DFT results

At the PBEsol level, Bi2 Cr2 Ra1 in I4/mmm shows a volume per atom of 28.1 Å3/atom.

At the HSE12s level, NiAg2Cu2Ir2 in P1 (Cm order with 82% unlike pairs) shows a DOS within ~0.4 eV of E_F of 0.564 states/eV per atom.

At the GAM level, Ca2 Ga1 Ir1 O6 in C2/m (-0.75% (010) biaxial strain) shows a magnetic moment of 0.20 μB per atom.

According to PBEsol, Ge1 Se1 Ti1 in P4/nmm has a G_H of 82.67 GPa, an isotropic Young's modulus in the Voigt–Reuss–Hill (VRH) scheme of 201.2 GPa, a single-crystal elastic constant C11 of 218.6 GPa, a single-crystal elastic constant C12 of 79.80 GPa, a single-crystal elastic constant C13 of 62.61 GPa and a single-crystal elastic constant C33 of 219.4 GPa.

At the B3PW91 level, GaAlSTeSe in P1 (-0.5% biaxial strain in the (100) plane) shows a theoretical bandgap energy of 3.20 eV.

According to mBEEF, carbon disulfide (CS2) in P42/mnm has an electron band mass of 1.79 m_e.

As measured, BiCrO3 (C2/c) has a volume of 11.77 Å³/atom (80 K, diffraction). According to PBEsol, bismuth chromite (BiCrO3) in R3c (remark: not the ground state) has a volume per atom of 11.7 Å3/atom.

According to OFR2, rutile WO2 in P42/mnm (+1% biaxial strain in the (100) plane) has a DOS within ~0.2 eV of E_F of 0.313 states/eV per atom, a strain energy per atom of 2.394 meV atom⁻¹ and an average in-plane stress (tensile positive) of 3.558 GPa.